Calculated properties

r²SCAN predicts that Ta2Si (I4/mcm, No. 140) has a mean density of states in a window of roughly ±0.2 eV centred on EF of 0.506 states/eV per atom.

r²SCAN predicts that rock-salt TaC (external pressure of 15 GPa) has a mean density of states in a window of roughly ±0.2 eV centred on EF of 0.289 states/eV per atom, a Fermi-surface average of vF of 10.32 10⁵ m/s, a direction-averaged Drude plasma frequency of 8.679 eV and a ρ0λ averaged over transport directions of 6.819 10⁻¹⁶ Ω m². Experiment gives TaC (Fm-3m) at ambient pressure a plasma energy of 7.9 eV (fit to optical phase data).

r²SCAN predicts that BeSTe4 (I-4, No. 82) has a mean density of states in a window of roughly ±0.2 eV centred on EF of 0.146 states/eV per atom.

LDA (VWN) gives NbTiCN (R3m, No. 160) a mean density of states in a window of roughly ±0.2 eV centred on EF of 0.341 states/eV per atom and a Fermi-surface average of vF of 6.391 10⁵ m/s.

PBE predicts that InAgSe2 (R-3m, No. 166) (cell parameters taken from NaInSe2) has a mean density of states in a window of roughly ±0.2 eV centred on EF of 0.263 states/eV per atom and a Fermi-surface average of vF of 3.746 10⁵ m/s.

r²SCAN predicts that NbTaC2 (P4/mmm, No. 123) has a mean density of states in a window of roughly ±0.2 eV centred on EF of 0.323 states/eV per atom, a Fermi-surface average of vF of 8.969 10⁵ m/s, a Voigt–Reuss–Hill shear modulus of 204.9 GPa, a Young's modulus E in the Hill approximation of 508.2 GPa, an elastic stiffness constant C11 of 582.0 GPa and an elastic stiffness constant C12 of 228.2 GPa.

PBE predicts that β1-ZnNi has a mean density of states in a window of roughly ±0.2 eV centred on EF of 0.309 states/eV per atom and a Fermi-surface average of vF of 7.595 10⁵ m/s.

PBEsol predicts that AlB2-type VB2 (+1.5% [11-20] uniaxial strain) has a mean density of states in a window of roughly ±0.2 eV centred on EF of 0.393 states/eV per atom, a Fermi-surface average of vF of 5.012 10⁵ m/s, a direction-averaged Drude plasma frequency of 6.141 eV, a ρ0λ averaged over transport directions of 7.122 10⁻¹⁶ Ω m², an energy difference ΔE with respect to the unstrained lattice of 3.429 meV per atom and a stress along the uniaxial loading direction (positive for tension) of 9.525 GPa.

PBE predicts that Al2NiRh (P4/mmm, No. 123) has a mean density of states in a window of roughly ±0.2 eV centred on EF of 0.441 states/eV per atom, a Fermi-surface average of vF of 4.633 10⁵ m/s, a Voigt–Reuss–Hill shear modulus of 77.22 GPa, a Young's modulus E in the Hill approximation of 202.0 GPa, an elastic stiffness constant C11 of 239.5 GPa and an elastic stiffness constant C12 of 138.1 GPa.

LDA gives hcp Zn a mean density of states in a window of roughly ±0.2 eV centred on EF of 0.186 states/eV per atom and a Fermi-surface average of vF of 14.91 10⁵ m/s.

PBEsol predicts that Ga2Au (Fm-3m, No. 225) (-1.5% biaxial strain parallel to (001)) has a mean density of states in a window of roughly ±0.2 eV centred on EF of 0.304 states/eV per atom, a Fermi-surface average of vF of 11.10 10⁵ m/s, a direction-averaged Drude plasma frequency of 7.571 eV, an ab-plane unscreened plasma frequency of 7.429 eV, an intraband plasma frequency ωp (E ∥ c) of 7.849 eV and a ρ0λ averaged over transport directions of 10.53 10⁻¹⁶ Ω m².

PBEsol+SOC predicts that Mo2AsB (P-6m2) has a mean density of states in a window of roughly ±0.2 eV centred on EF of 0.382 states/eV per atom and a Fermi-surface average of vF of 4.300 10⁵ m/s.

PBE predicts that Re3Ta2 (R-3m, No. 166) has a mean density of states in a window of roughly ±0.2 eV centred on EF of 0.624 states/eV per atom.

AM05 gives AlPt (R-3m, No. 166) a mean density of states in a window of roughly ±0.2 eV centred on EF of 0.265 states/eV per atom and a Fermi-surface average of vF of 9.819 10⁵ m/s.

r2SCAN+SOC gives Ga2Ti (I4/mmm, No. 139) a mean density of states in a window of roughly ±0.2 eV centred on EF of 0.577 states/eV per atom and a Fermi-surface average of vF of 4.857 10⁵ m/s.

PW91 gives PdVSi (P4/nmm, No. 129) a mean density of states in a window of roughly ±0.2 eV centred on EF of 0.991 states/eV per atom.